| Crystal | Space group | System | Method | Remark | Result | experiment |
|---|---|---|---|---|---|---|
| Si2CGe | Pmm2 | +4.5% shear strain between [100] and [001] | DFT (PBEsol) | - | density of states within about 0.2 eV of the Fermi level 0.150 states/eV per atom; mean Fermi velocity 4.766 10⁵ m/s; energy relative to the unstrained cell 8.405 meV/atom; shear stress 3.824 GPa | - |
| B2 ScRu | - | - | DFT (PBEsol) | - | density of states within about 0.2 eV of the Fermi level 0.902 states/eV per atom; mean Fermi velocity 5.301 10⁵ m/s; melting point 1878 K | melting point = 2473 K (B2) |
| ZrVSiGe | Pmm2 | +1.2% biaxial strain in the (001) plane | DFT (PBE) | - | density of states within about 0.2 eV of the Fermi level 0.886 states/eV per atom; energy relative to the unstrained cell 3.189 meV/atom; mean in-plane stress, positive in tension 2.442 GPa | - |
| bcc cobalt | - | - | DFT (PBE) | - | density of states within about 0.2 eV of the Fermi level 1.513 states/eV per atom; mean Fermi velocity 3.180 10⁵ m/s; spin polarisation near the Fermi level -80.77 %; largest spin moment on one atom 1.779 μB | Co (Im-3m): ordered moment = 1.7 μB (film, for Co) |
| Mn2NiSSe2 | P3m1, #156 | - | DFT (r2SCAN) | doubtful | density of states within about 0.2 eV of the Fermi level 0.230 states/eV per atom; spin polarisation near the Fermi level 99.59 %; largest spin moment on one atom 4.205 μB | - |
| MgSnCTe | R3m, #160 | - | WC+SOC | - | density of states within about 0.2 eV of the Fermi level 0.166 states/eV per atom; mean Fermi velocity 2.884 10⁵ m/s | - |
| TiMoSe4 | P-6m2 | +2% uniaxial strain along [0001] | r2SCAN+rVV10 | doubtful | density of states within about 0.2 eV of the Fermi level 0.153 states/eV per atom | - |
| AuCu3Sn4 | P2/m | - | PW91 | doubtful: the k-mesh, or the interpolation on it, may be too coarse | density of states within about 0.2 eV of the Fermi level 0.324 states/eV per atom | - |
| PtPdSi2 | Pmn2_1, #31 | +1% [100] uniaxial strain | DFT (r2SCAN) | - | density of states within about 0.2 eV of the Fermi level 0.228 states/eV per atom | - |
| ZrTaVSi6 | P2, #3 | - | DFT (PBE) | - | density of states within about 0.2 eV of the Fermi level 0.271 states/eV per atom | - |
| Ga2SeTe2 | R-3m, #166 | - | DFT (LDA) | - | density of states within about 0.2 eV of the Fermi level 0.397 states/eV per atom | - |
| Mg3Pd3As4 | P-43m, #215 | using the Mg3Cu3As4 cell parameters | DFT (PBE) | - | density of states within about 0.2 eV of the Fermi level 0.545 states/eV per atom | - |